DFT results

compound & space group & case & functional & remark & result & experiment \\
\hline
Sn$_3$AgAu$_4$Ca$_2$ & P$\bar{4}$m2 & fixed Sr$_2$Au$_4$AgSn$_3$ cell & HSE06 & - & calculated E$_{gap}$ 0.00 eV & - \\
C18H10Cl2 & P-1 & at 4 GPa & rVV10 & - & cell volume per atom 8.8 A^3/atom & C18H10Cl2 (P-1) at ambient pressure: volume 10.80 Å³/atom (293 K, diffraction) \\
Cd5ZnS2Te4 & Cm & -1.5% biaxial strain in the (001) plane & HSE06 & - & calculated direct gap E$_g$,dir 1.373 eV; strain-induced change in total energy 4.118 meV/atom; average in-plane stress (tensile positive) -1.290 GPa & - \\
W$_3$TaSe$_5$Te$_3$ & P3m1 & - & r2SCAN+rVV10 & - & formation energy -0.27 eV per atom & - \\
Zn$_3$Mg$_2$S$_2$Te$_3$ & R3m & - & r2SCAN & - & a-axis length 4.203 Å; lattice parameter c 51.90 Å; crystal density 4.339 g cm⁻³; average nearest-neighbour interatomic distance 2.492 Å & - \\
ScCu3P2 & P-3m1 & - & r2SCAN & - & C$_{33}$ 147.2 GPa; C$_{44}$ 37.91 GPa; Poisson's ratio ν$_H$ in the Hill approximation 0.376; polycrystalline longitudinal elastic wave velocity v$_l$ 5.375 km s⁻¹; polycrystalline shear wave velocity 2.400 km s⁻¹; elastic-constant Debye temperature T$_D$ 335.4 K & - \\
IrNi5 & P-62m & +0.75% biaxial strain in the (0001) plane & LDA & - & strain-induced change in total energy 1.911 meV/atom; average in-plane stress (tensile positive) 3.488 GPa & - \\
Co$_2$USi$_2$ & Fmmm & +3% biaxial strain in (001), no Poisson relaxation & PBEsol & - & total magnetic moment per atom 0.21 μ_B/atom & - \\
Pb4SiGe3 & R3m & - & SevenNet-l3i5 (machine-learned potential) & doubtful: it relaxed to a cell whose proportions differ from the given one's by over 8% & bulk modulus 45 GPa & - \\
AgPSe & Pnma & (001) in-plane biaxial strain of +0.8% & LDA & - & density of electronic states g(E) within roughly 0.4 eV on either side of the Fermi level 0.158 states/eV per atom & - \\
C$_8$H$_2$F$_4$Se$_4$ & C2/m & under 4.5 GPa & HSE06+D3 & - & a-axis length 9.593 Å; lattice parameter b 9.154 Å; lattice parameter c 5.987 Å; crystal density 3.105 g cm⁻³; average nearest-neighbour interatomic distance 1.430 Å; average distance from the Se site to the atoms in its nearest-neighbour shell 1.615 Å & - \\
ordered Mg$_{0.25}$Cd$_{0.75}$Te & I$\bar{4}$2m & (110) in-plane biaxial strain of +0.75% & HSE06 & - & calculated E$_{gap}$ 1.85 eV & - \\
D03 Mn$_3$Si & - & +0.5% [111] uniaxial strain & LDA & - & density of electronic states g(E) within roughly 0.2 eV on either side of the Fermi level 1.220 states/eV per atom; ⟨v$_F$⟩ 1.721 10⁵ m/s; degree of spin polarisation around E$_F$ 46.19 %; largest atomic spin magnetic moment 1.629 Bohr magnetons; strain-induced change in total energy 0.305 meV/atom; longitudinal stress in uniaxial tension (+) or compression (−) 1.769 GPa & unstrained Mn3Si (Fm-3m): ordered moment 0.19 μB (single crystal, for Mn, single-crystal neutron diffraction) \\
Al$_2$Ga$_3$InAs$_2$Sb$_4$ & P1 & +1% [010] uniaxial strain & HSE12 & - & calculated E$_{gap}$ 1.17 eV & - \\
Zr2Ti4GeAs2 & Amm2 & - & AM05 & - & density of electronic states g(E) within roughly 0.2 eV on either side of the Fermi level 0.554 states/eV per atom & - \\
Zn$_3$Ga$_3$Si$_2$TaO$_{14}$ & P321 & - & PBE0 & - & calculated E$_{gap}$ 5.17 eV & - \\
TiSi$_3$O$_8$ & P2/m & - & r2SCAN & - & shortest O–X distance (X in the first shell) 1.771 Å; longest O–X distance (X = first-shell neighbor) 1.991 Å & - \\
GaTi$_2$C MAX phase & - & -2.4% [0001] uniaxial strain & PBEsol+DMFT & - & largest long-lived d-shell local moment in the paramagnetic state 0.047 Bohr magnetons; largest unscreened (instantaneous) d-shell local moment 1.549 Bohr magnetons; ratio of the quasiparticle effective mass to the band mass 1.109 & - \\
Ti4GaSiC2 & P-6m2 & - & r2SCAN+SOC & - & cell volume per atom 13.2 A^3/atom & - \\
Au$_2$BaSiS$_3$Se & C2 & C2-type order, 50% pairs of dissimilar atoms & PBEsol & - & hole conductivity effective mass (directional harmonic mean) 0.366 m0; relative energy vs. the P1 ordering with 50% heteroatomic pairs -0.800 meV/atom & - \\
Bi$_4$CrTe$_7$ & C2/m & (010) in-plane biaxial strain of -0.8% & HSE06 & - & largest atomic spin magnetic moment 3.757 Bohr magnetons & - \\
Cs2SnIClBr2 & Pm & - & PBEsol & - & cell volume per atom 44.7 A^3/atom & - \\
SnNS$_3$ & R$\bar{3}$ & -1.2% [11$\bar{2}$0] uniaxial strain & r2SCAN+rVV10 & - & density of electronic states g(E) within roughly 0.2 eV on either side of the Fermi level 0.224 states/eV per atom; strain-induced change in total energy 0.182 meV/atom; longitudinal stress in uniaxial tension (+) or compression (−) -0.179 GPa & - \\
V4WC4N & R-3m & - & PBEsol & - & C$_{33}$ 574.2 GPa; C$_{44}$ 217.8 GPa; Poisson's ratio ν$_H$ in the Hill approximation 0.244; polycrystalline longitudinal elastic wave velocity v$_l$ 8.616 km s⁻¹; polycrystalline shear wave velocity 5.015 km s⁻¹; elastic-constant Debye temperature T$_D$ 796.0 K & - \\
Ti5Pt & C2/m & on the lattice of V5Pt & r2SCAN & - & bulk modulus 259 GPa & - \\
C$_4$N$_5$S$_3$ & P$\bar{1}$ & (100) in-plane biaxial strain of +2% & r2SCAN+D3(BJ) & - & longest S–X distance (X = first-shell neighbor) 1.726 Å; ε$_{zz}$ (z normal to the (100) plane) -1.666 % & - \\
Al$_5$Ni$_3$Ti & Imm2 & - & PBEsol+DMFT & - & largest long-lived d-shell local moment in the paramagnetic state 0.174 Bohr magnetons; largest unscreened (instantaneous) d-shell local moment 1.620 Bohr magnetons; ratio of the quasiparticle effective mass to the band mass 1.113 & - \\
wurtzite-stannite Cu$_2$MgSiS$_4$ & - & - & LDA & - & calculated E$_{gap}$ 1.64 eV & band gap 3.2 eV (powder, UV/Vis/NIR diffuse reflectance) \\
GaInZn$_8$Ti$_{10}$ & I4/mmm & - & r2SCAN & - & density of electronic states g(E) within roughly 0.4 eV on either side of the Fermi level 0.923 states/eV per atom & - \\
FeMn$_3$Ti$_4$ & I4/mmm & -1.6% [001] uniaxial strain & r2SCAN & - & a-axis length 4.200 Å; lattice parameter c 23.26 Å; crystal density 6.671 g cm⁻³; average nearest-neighbour interatomic distance 2.549 Å; shortest Ti–X distance (X in the first shell) 2.546 Å; longest Ti–X distance (X = first-shell neighbor) 2.564 Å & - \\
Cr2TaMoC4 & Pmm2 & - & MACE-MPA-0 (machine-learned potential) & without LO-TO splitting & highest optical phonon frequency at Γ 571 cm^-1 & - \\
Co$_2$W$_5$CrMo$_4$ & C2/m & - & PET-OMat-S (machine-learned potential) & - & arithmetic mean of the Voigt and Reuss shear moduli 71.46 GPa; Hill-averaged Young's modulus 195.4 GPa; Poisson's ratio ν$_H$ in the Hill approximation 0.367; polycrystalline longitudinal elastic wave velocity v$_l$ 5.039 km s⁻¹; polycrystalline shear wave velocity 2.311 km s⁻¹; elastic-constant Debye temperature T$_D$ 312.8 K & - \\